Within GGA-PBEsol, KLi5F6 (space group C2/m, #12) is found to have a volume of 10.1 Å³ per atom.

Within HSE, Sr2AgZn (space group Amm2) is found to have a volume of 32.8 Å³ per atom.

MgHfAs2 (space group C2/m, #12) was studied in PET-OMat-S (machine-learned potential), where its volume equals 20.8 Å³ per atom.

La2PbTiO6 (space group R-3, #148) was studied in r²SCAN, where its volume equals 15.0 Å³ per atom.

Within r²SCAN, Mn2InSbO6 (space group R3) (remark: not the ground state) is found to have a volume of 11.9 Å³ per atom.

AlBAs2 (space group R3m) (-3% uniaxial strain along [1-100]) was studied in CAM-B3LYP, where its volume equals 17.7 Å³ per atom.

In experiments on KTaO3 (Pm-3m), the volume is 12.69 Å³/atom (298 K, diffraction). perovskite potassium metatantalate was studied in LDA, where its volume equals 12.4 Å³ per atom.

Within r²SCAN, Al3BP3As (space group Pmm2) (+0.5% biaxial strain in the (001) plane) is found to have a volume of 18.7 Å³ per atom.

Within GGA-PBEsol, ordered AuGa0.5Al0.5O2 (space group Pmma, #51) is found to have a volume of 11.5 Å³ per atom.

Within PBEsol+D3, SnCl3 (space group C2/m, #12) (at 8 GPa) (remark: doubtful: the cells may differ in a second way, such as a distortion that only some of them made, so their differences needn't come from the stated change) is found to have a volume of 21.3 Å³ per atom.

In the lab, SrMoO4 (I41/a) shows a volume of 14.64 Å³/atom (298 K, diffraction). Within r²SCAN, strontium molybdate(VI) (SrMoO4) (space group P21/m, #11) is found to have a volume of 15.4 Å³ per atom.

Within WC, AgAl3As2Se2 (space group P-4m2, #115) is found to have a volume of 23.6 Å³ per atom.

Within GGA-PBEsol, ordered GaP0.8As0.2 (space group Imm2, #44) is found to have a volume of 20.6 Å³ per atom.

Within PET-OMat-S (machine-learned potential), Mo3Pd (space group Pm-3n) is found to have a volume of 15.6 Å³ per atom.

In experiments on Y2C (R-3m), the volume is 22.71 Å³/atom (diffraction). Within r²SCAN, yttrium hypocarbide (Y2C) (space group P-3m1, #164) is found to have a volume of 23.3 Å³ per atom.

As measured, unstrained LiO (P63/mmc) has a volume of 8.47 Å³/atom (diffraction). hexagonal dilithium peroxide (+0.8% biaxial strain in the (0001) plane) was studied in PET-OMat-S (machine-learned potential), where its volume equals 8.4 Å³ per atom.